Computed values

Formula; Symmetry; Case; measured; Functional; Remark; Result
awaruite (FeNi3); -; -; volume = 11.14 Å³/atom (diffraction); GGA-PBEsol; -; average volume per atom 10.6 A^3/atom
MoRuN2; No. 58; -; -; GGA-PBE; -; average volume per atom 9.9 A^3/atom
AsVO4; No. 63; -; -; GGA-PBE; -; average volume per atom 12.1 A^3/atom
chromium vanadate; No. 31; lattice parameters set to CrNbO4 values; -; AM05; -; net magnetic moment μ 0.50 μB/atom
HfMoO4F2; No. 47; under an applied pressure of 2 GPa; -; GGA-PBE; -; "ρ 5.010 g cm⁻³; mean nearest-neighbour distance 1.920 Å"
PbGeO2; No. 8; under an applied pressure of 2 GPa; -; HSE06@PBE; -; calculated bandgap 2.15 eV
Pd2Ni2GeSi3; No. 6; biaxially strained by -0.5% in the (001) plane; -; GGA-PBEsol; -; average volume per atom 13.5 A^3/atom
Fe2RhCo; No. 63; biaxially strained by +1.5% in the (001) plane; -; GGA-PBE; -; calculated bandgap 0.00 eV
lithium bismuthate; No. 148; -; -; r²SCAN; doubtful; reciprocal of the direction-averaged inverse hole effective mass 3.613 m₀
W3VS7Se; No. 156; biaxially strained by +2.4% in the (0001) plane; -; DFT-LDA; -; "density of states within about 0.4 eV of the Fermi energy 0.224 states/eV per atom; largest atomic spin magnetic moment 0.056 μB; spin polarization ratio near the Fermi energy -17.11 %"
WTeMo2O12; No. 8; biaxially strained by -1% in the (001) plane; -; HSE06@PBE; -; calculated bandgap 2.57 eV
In3Ga3S2Se4; No. 8; biaxially strained by -2.25% in the (001) plane; -; SevenNet-0+D3(BJ) (machine-learned potential); -; "strain energy 5.285 meV/atom; avg. in-plane stress (+ = tension) -1.519 GPa"